First-principles data

At the a Pourbaix diagram (r2SCAN, with tabulated energies of ions and oxides) level, C15 CaNi2 in Fd-3m (pH: 14) shows a Pourbaix decomposition energy at pH 14 and 0 V of 1.38 eV/atom, a dissolved plus gaseous atom fraction on an O- and H-free basis (pH = 14, E = 0 V) of 33 % and a volume ratio of oxygen-containing solid products to the parent phase at pH 14 and 0 V of 0.0.